When CsAgSe4 (P212121) is measured, the volume is 30.79 Å³/atom (diffraction).
Q: What does r2SCAN+rVV10 give for CsAgSe4 in P212121?
A: The volume is 30.0 Å³/atom.

Task: estimate the r2SCAN result for Nb21S8 in I4/m.
Answer: volume 16.5 Å³/atom

As measured, Nb3Co4B7 (Cmcm) has a volume of 9.40 Å³/atom (diffraction).
Task: estimate the r2SCAN result for Nb3Co4B7 in Cmcm.
Answer: volume 9.2 Å³/atom

Task: estimate the r2SCAN+rVV10 result for Ca2Rh2Sb in C2/c.
Answer: volume 21.6 Å³/atom

Task: estimate the HSE06 result for Ag2TiTeO6 in R3.
Answer: volume 13.3 Å³/atom

When Zn3As2 (P42/nmc) is measured, the volume is 20.33 Å³/atom (diffraction).
Q: What does r2SCAN+rVV10 give for Zn3As2 in P42/nmc?
A: The volume is 20.0 Å³/atom.

Task: estimate the r2SCAN result for LaFe2Al2B in P4/mmm.
Answer: volume 15.9 Å³/atom

In the lab, Ba5In4Te4S7 (Imm2) shows a volume of 31.43 Å³/atom (293 K, diffraction).
Task: estimate the r2SCAN result for Ba5In4Te4S7 in Imm2.
Answer: volume 32.4 Å³/atom